compound  symmetry  case  experimental value  functional  remark  result
Ir<sub>4</sub>Cd<sub>3</sub>Si  Fmmm  -  -  r2SCAN  -  average DOS within approximately ±0.4 eV of the Fermi level 0.392 states/eV per atom
HfFeIr<sub>2</sub>Co<sub>2</sub>Ga<sub>2</sub>  P-4m2  -  -  BEEF-vdW  -  magnetic moment per atom 0.49 μB/atom
AgCoF<sub>4</sub>(010) surface  Cmmm  3.6 Å thick  -  PBEsol+SOC  not the ground state  calculated band gap 0.00 eV
Ag<sub>2</sub>SnSe<sub>3</sub>(010) surface  Cmc2<sub>1</sub>  3.7 Å thick  bulk Ag2SnSe3 (phase not stated): band gap 0.81 eV (293 K, photoelectric measurements)  HSEsol  -  calculated band gap 1.84 eV
Sr<sub>2</sub>Pt<sub>3</sub>Zn<sub>4</sub>In  C222  substitutional Ni on the Zn site (Ni<sub>Zn</sub>) (site 1 of 3), 1 of 12 replaced  -  HISS  -  average DOS within approximately ±0.4 eV of the Fermi level 0.313 states/eV per atom
ordered GaP<sub>0.5</sub>As<sub>0.5</sub>  Cm  substitutional Si on the As site (Si<sub>As</sub>) (site 2 of 2), dopant: Si, 12.5%  undoped GaP0.5As0.5 (alloy, F-43m): band gap 2.0 eV (300 K)  PBEsol  -  calculated widest band gap in the vicinity of the Fermi level 0.681 eV; calculated energy of the lowest unoccupied state relative to the highest occupied state 0.000 eV
La<sub>2</sub>SbO<sub>2</sub>(100) surface  I4/mmm  8.0 Å thick  -  LDA  doubtful  vacuum work function 3.16 eV
NiBiTe  P3m1  -  -  LDA  doubtful: it includes the strain energy of another functional's geometry  ΔE<sub>f</sub> -0.18 eV atom⁻¹
SiO2  P1  Sn substituting for Si (site 1 of 4), 1 in 16  undoped SiO2 (phase not stated): band gap 9.0 eV (indirect)  DD-r2SCANH  -  calculated widest band gap in the vicinity of the Fermi level 10.04 eV; calculated energy of the lowest unoccupied state relative to the highest occupied state 10.04 eV
Ti<sub>2</sub>RuNiGe<sub>2</sub>(100) surface  Pmn2<sub>1</sub>  5.7 Å thick  -  r2SCAN  doubtful: the cells may differ in a second way, such as a distortion that only some of them made, so their differences needn't come from the stated change  average DOS within approximately ±0.2 eV of the Fermi level 0.534 states/eV per atom
CaSc<sub>2</sub>Zn<sub>9</sub>  C2/m  substitutional Al on the Zn site (Al<sub>Zn</sub>) (site 2 of 3), 1 of 27 replaced  -  LDA (VWN)  -  average DOS within approximately ±0.4 eV of the Fermi level 0.602 states/eV per atom
Mn<sub>3</sub>Co  Fm-3m  -  -  MEAM (force field)  -  isotropic shear modulus μ (Hill approximation) 36.18 GPa; isotropic Young's modulus in the Voigt–Reuss–Hill (VRH) scheme 100.8 GPa; elastic tensor component C<sub>11</sub> 166.4 GPa; elastic tensor component C<sub>12</sub> 150.8 GPa; elastic tensor component C<sub>44</sub> 86.82 GPa; ν<sub>VRH</sub> 0.392
LiRuO3  Pnma  (001) surface, 10.0 Å film  -  MACE-MPA-0 (machine-learned potential)  -  surface energy per unit area 0.87 J/m2
InAl<sub>2</sub>N<sub>3</sub>(010) surface  Cc  14.6 Å thick  -  HSE06  -  ionization potential 5.83 eV
Ta<sub>2</sub>WSi<sub>2</sub>  P4/mbm  neutral Ta-on-W antisite defect (Ta<sub>W</sub>), 30-atom simulation cell, with respect to the elemental phases  -  r2SCAN  -  ΔE<sub>f</sub> -0.69 eV
Ti4CoGe3  I4/mcm  -  -  SevenNet-0 (machine-learned potential)  -  elastic tensor component C<sub>44</sub> 21.96 GPa; ν<sub>VRH</sub> 0.382; longitudinal sound velocity v<sub>l</sub> (polycrystalline) 5.489 km s⁻¹; v<sub>t</sub> (polycrystal) 2.396 km s⁻¹; elastic Debye temperature θ<sub>D</sub> 325.5 K
Mg<sub>9</sub>AlPd<sub>4</sub>Cu<sub>2</sub>  P1  large pair separation  -  LDA  -  average DOS within approximately ±0.4 eV of the Fermi level 0.344 states/eV per atom
ordered TiPtS<sub>1.5</sub>Se<sub>2.5</sub>  Pm  -  -  r2SCAN+D3(BJ)  -  ΔE<sub>f</sub> -0.91 eV atom⁻¹
stannite-type Cu<sub>2</sub>ZnSnSe<sub>4</sub>  -  substitutional vanadium on the Cu site, 1 of 8 replaced  -  PET-OMat-S (machine-learned potential)  -  ΔE<sub>sub</sub> 0.52 eV
wurtz-stannite Cu<sub>2</sub>FeSiS<sub>4</sub>  -  substitutional In on the Si site (In<sub>Si</sub>), 1 of 4 replaced  -  SOGGA11  -  calculated energy of the lowest unoccupied state relative to the highest occupied state 0.000 eV
Hf<sub>2</sub>Al(100) surface  I4/mcm  10.1 Å thick  -  PBEsol  -  vacuum work function 3.41 eV
Ti<sub>3</sub>Fe<sub>2</sub>Al(101) surface  P4/mmm  8.3 Å thick  -  r2SCAN  -  calculated band gap 0.00 eV
HfSnS<sub>2</sub>  R-3m  neutral Hf vacancy (V<sub>Hf</sub>), 36-atom simulation cell, with respect to the elemental phases  -  r2SCAN  doubtful: it includes the strain energy of another functional's geometry  ΔE<sub>f</sub> 3.26 eV
akimotoite (MgSiO<sub>3</sub>)  -  substitutional Pt on the Mg site (Pt<sub>Mg</sub>), 1 of 8 replaced  -  PBEsol  -  ΔE<sub>sub</sub> 8.14 eV